Computed values

crystal, space group, system, functional, remark, result, experimental value
Fe2Al3Si, "Fd-3m, cubic", -, DFT (r2SCAN), -, cell parameter a 10.67 Å, "a = 10.806 Å (single crystal, single-crystal X-ray diffraction)"
ordered In0.8Ga0.2Te0.6Se0.4, "R-3m, rhombohedral", -, DFT (r2SCAN), -, cell parameter a 4.246 Å; cell length c 52.31 Å; ρ 6.524 g/cm^3; mean nearest-neighbour distance 2.983 Å; min. internuclear distance 2.957 Å, -
Si7C3, "Cm, monoclinic", "aluminum replacing silicon (Al_Si) (site 4 of 7), 1 out of 21", DFT (r2SCAN), -, "cell parameter a 11.33 Å; cell length b 3.305 Å; cell length c 8.555 Å; doped-site bond distance d_avg, averaged over the 2 nearest neighbours 2.071 Å; per-atom volume change ΔV/V0 0.680 %", -
YRh2Sn, "P63/mmc, hexagonal", "antimony replacing tin (Sb_Sn), 1 out of 8", DFT (r2SCAN), -, "cell parameter a 4.453 Å; cell length c 9.004 Å; doped-site bond distance d_avg, averaged over the 6 nearest neighbours 2.666 Å; per-atom volume change ΔV/V0 -0.029 %", -
Co2NiAl, "R3m, rhombohedral", -, DFT-PBEsol, -, cell parameter a 2.562 Å; cell length c 47.08 Å; ρ 7.575 g/cm^3; mean nearest-neighbour distance 2.447 Å; min. internuclear distance 2.430 Å, -
LaPdGa5, P4/mmm, "Sr substituting for La, 1 in 4", DFT (r2SCAN), -, "cell parameter a 4.453 Å; cell length c 7.014 Å; doped-site bond distance d_avg, averaged over the 14 nearest neighbours 3.170 Å; per-atom volume change ΔV/V0 0.166 %", -
Sr2Pd4PAs3, P-4m2, "Si substituting for As (5-fold site), 1 in 12", DFT (r2SCAN), -, "cell parameter a 4.422 Å; cell length c 9.975 Å; doped-site bond distance d_avg, averaged over the 5 nearest neighbours 2.418 Å; per-atom volume change ΔV/V0 -0.297 %", -
enargite (Cu3AsS4), -, -, DFT (r2SCAN), -, cell parameter a 7.374 Å; cell length b 6.407 Å; cell length c 6.127 Å, "a = 7.399, b = 6.428, c = 6.145 Å (diffraction, on the paper's own axes)"
ordered AlP0.25As0.75, "Pmn21, orthorhombic", "beryllium replacing aluminum (Be_Al) (site 3 of 4), 1 out of 16", DFT (r2SCAN), -, "cell parameter a 3.956 Å; cell length b 15.81 Å; cell length c 5.609 Å; doped-site bond distance d_avg, averaged over the 4 nearest neighbours 2.267 Å; per-atom volume change ΔV/V0 -1.521 %", -
Ru2CoNi3, P3m1, -, DFT-PBEsol, -, cell parameter a 2.592 Å; cell length c 11.99 Å; ρ 10.40 g/cm^3; mean nearest-neighbour distance 2.470 Å; min. internuclear distance 2.428 Å, -
SnB2TiO6, "R-3, rhombohedral", "vanadium replacing titanium, 1 out of 4", DFT (r2SCAN), -, "cell parameter a 4.883 Å; cell length c 16.05 Å; doped-site bond distance d_avg, averaged over the 6 nearest neighbours 1.941 Å; per-atom volume change ΔV/V0 -0.736 %", -
Hf2MnCo3, P63/mmc, "Sc substituting for Hf, 1 in 12", DFT-PBEsol, not the ground state, "cell parameter a 4.836 Å; cell length c 7.743 Å; doped-site bond distance d_avg, averaged over the 16 nearest neighbours 2.848 Å; per-atom volume change ΔV/V0 -0.066 %", -
CsCuZnSe2, "Cmme, orthorhombic", -, hybrid DFT (HSE06), -, cell parameter a 6.322 Å; cell length b 14.31 Å; cell length c 6.289 Å, -
Ti2IrRhNi2Al2, "P-4m2, tetragonal", "hafnium replacing titanium (Hf_Ti), 1 out of 8", DFT (r2SCAN), -, "cell parameter a 4.256 Å; cell length c 6.011 Å; doped-site bond distance d_avg, averaged over the 8 nearest neighbours 2.671 Å; per-atom volume change ΔV/V0 1.273 %", -
Fe2TlS2, I4/mmm, "Co substituting for Fe, 1 in 10", DFT (r2SCAN), -, "cell parameter a 3.646 Å; cell length c 13.09 Å; doped-site bond distance d_avg, averaged over the 4 nearest neighbours 2.188 Å; per-atom volume change ΔV/V0 -0.071 %", -
Ag2BiO3, "Pc, monoclinic", -, DFT-PBEsol, -, cell parameter a 6.041 Å; cell length b 6.246 Å; cell length c 11.29 Å; ρ 8.722 g/cm^3; mean nearest-neighbour distance 2.130 Å; conventional-cell β 122.3 deg, "a = 5.955, b = 6.31 Å (diffraction, on the paper's own axes)"
Pd2Sn4Sb, R-3m, "Ag substituting for Pd, 1 in 8", DFT (r2SCAN), -, "cell parameter a 4.519 Å; cell length c 29.04 Å; doped-site bond distance d_avg, averaged over the 8 nearest neighbours 2.915 Å; per-atom volume change ΔV/V0 1.373 %", -
ilmenite-type CaSnO3, -, "gallium replacing tin (Ga_Sn), with 12.5% gallium", DFT (r2SCAN), -, "cell parameter a 5.477 Å; cell length c 15.28 Å; doped-site bond distance d_avg, averaged over the 6 nearest neighbours 2.028 Å; per-atom volume change ΔV/V0 -1.048 %", -
TaRu2In, "Fm-3m, cubic", -, DFT (r2SCAN), -, cell parameter a 6.338 Å; ρ 12.99 g/cm^3; mean nearest-neighbour distance 2.744 Å; min. internuclear distance 2.744 Å, -
AlN, "P42/mnm, tetragonal", -, DFT (r2SCAN), -, cell parameter a 5.282 Å; cell length c 3.098 Å; ρ 3.150 g/cm^3; mean nearest-neighbour distance 1.862 Å; mean Al–neighbor distance (4 nearest neighbors) 1.886 Å, "AlN (P63mc): density = 3.3 g/cm³ (ceramic, 99% purity)"
UBi2O6, "P-3m1, trigonal", -, hybrid DFT (HSE06), -, cell parameter a 3.866 Å; cell length c 9.543 Å; ρ 10.11 g/cm^3; mean nearest-neighbour distance 2.176 Å; min. internuclear distance 1.994 Å, -
Ti5Al2C3 MAX phase, -, -, DFT (r2SCAN), -, cell parameter a 3.064 Å; cell length c 48.49 Å, "a = 3.064, c = 48.23 Å (powder, X-ray diffraction)"
MgLu2TiO6, "R-3, rhombohedral", -, hybrid DFT (HSE06), -, cell parameter a 5.439 Å; cell length c 13.40 Å; ρ 7.519 g/cm^3; mean nearest-neighbour distance 2.005 Å; min. internuclear distance 1.949 Å, -
2H-SnS2, "P-3m1, trigonal", "lithium replacing tin (Li_Sn), 1 out of 9", r2SCAN+D3(BJ), -, "cell parameter a 3.693 Å; cell length c 5.513 Å; doped-site bond distance d_avg, averaged over the 6 nearest neighbours 2.601 Å; per-atom volume change ΔV/V0 -5.669 %", -